r2SCAN meta-GGA run on ZnHgCaS3 in P3m1, #156 finished: electron effective mass m* = 0.16 mₑ
rSCAN run on In2CdPt9 in P-3m1, #164 (remark: doubtful: it includes the strain energy of another functional's geometry) finished: formation enthalpy = -0.36 eV/atom
PET-OMat-S+D3(BJ) (machine-learned potential) run on KAsS2 in P-3m1, #164 (remark: without LO-TO splitting) finished: highest phonon wavenumber at q = 0 (without LO–TO splitting) = 286 1/cm
PET-OMat-S (machine-learned potential) run on Nb2Mo2CN3 in Pmm2, #25 finished: formation enthalpy = -0.75 eV/atom
PBE0 run on Ga5PAsSb3 in R3m finished: theoretical minimum direct energy gap = 0.644 eV
HSE06 hybrid DFT run on GaCsS2 in R-3m, #166, at the lattice parameters of CsScS2 finished: theoretical electronic band gap = 2.31 eV
HSE06 hybrid DFT run on BiZr2NaTe2 in R-3m, #166 finished: mean density of states in a window of roughly ±0.2 eV centred on EF = 0.295 states/eV per atom
r²SCAN-L run on Sn2NbBa3O9 in P-3m1, #164 finished: mean density of states in a window of roughly ±0.4 eV centred on EF = 0.283 states/eV per atom
HSE06 hybrid DFT run on Cd4K2RbCsAs4 in C2/m, #12, +2.4% strain applied along the [001] axis finished: theoretical minimum direct energy gap = 0.378 eV
r²SCAN+D4 run on LuLaMgSiO6 in R3, #146 finished: static εr = 19.9
PET-OMat-S (machine-learned potential) run on Heusler InCu2Ti finished: atomic volume = 15.2 A^3/atom; vs expt.: volume 15.05 Å³/atom (diffraction)
HISS run on Mn3V6Ti2Hf in Immm, #71 finished: atomic volume = 13.5 A^3/atom
SevenNet-0 (machine-learned potential) run on NdIrSi3 in I4mm finished: atomic volume = 18.0 A^3/atom
PET-OMat-S (machine-learned potential) run on Al3InSb2P2 in P3m1, #156 finished: B0 = 57 GPa
HSE12s run on η-AuSn4 in Ccce finished: atomic volume = 25.4 A^3/atom; vs expt.: AuSn4 (Aea2): volume 24.84 Å³/atom (diffraction)
PET-OMat-S (machine-learned potential) run on InPtRh2 in P4/mmm, #123 finished: elastic stiffness constant C44 = 112.8 GPa, VRH Poisson's ratio = 0.330, isotropic aggregate VP = 4.606 km s⁻¹, isotropic aggregate VS = 2.323 km s⁻¹, θD from elastic constants = 308.6 K
DFT-LDA run on Al5C3N in P6_3mc, #186, +2% isotropic strain within the (0001) plane finished: atomic volume = 11.5 A^3/atom; vs expt.: unstrained Al5C3N (P63mc): volume 11.22 Å³/atom (diffraction)
r2SCAN meta-GGA run on AlLuLa2O6 in P2_1/c, #14 (remark: without LO-TO splitting) finished: highest phonon wavenumber at q = 0 (without LO–TO splitting) = 693 1/cm
HSE06 hybrid DFT run on Ag4SrBa3Se6 in Cm, #8 finished: formation enthalpy = -1.38 eV/atom
MVS run on La2O3 in R-3c, #167 finished: theoretical electronic band gap = 4.50 eV; vs expt.: La2O3 (P-3m1): band gap 5.4 eV
r2SCAN meta-GGA run on vacancy-ordered double perovskite SnRb2Cl6, +2% [001] uniaxial strain, lateral dimensions fixed (remark: without LO-TO splitting) finished: highest phonon wavenumber at q = 0 (without LO–TO splitting) = 306 1/cm; vs expt.: unstrained SnRb2Cl6 (Fm-3m): highest zone-centre phonon 318.2 cm⁻¹ (single crystal, 295 K, Raman)
r2SCAN meta-GGA run on Ta5Sc in Cmmm, #65 finished: mean density of states in a window of roughly ±0.2 eV centred on EF = 1.369 states/eV per atom
GGA-PBEsol run on CsBrI2 in R-3m, #166 finished: shear modulus (VRH average) = 3.91 GPa, E_VRH = 10.19 GPa, elastic stiffness constant C11 = 17.25 GPa, elastic stiffness constant C12 = 7.09 GPa, elastic stiffness constant C13 = -0.38 GPa
HSE06 hybrid DFT run on MoO3 in P6_3, #173 finished: theoretical electronic band gap = 3.57 eV; vs expt.: MoO3 (Pnma): band gap 2.9 eV (direct)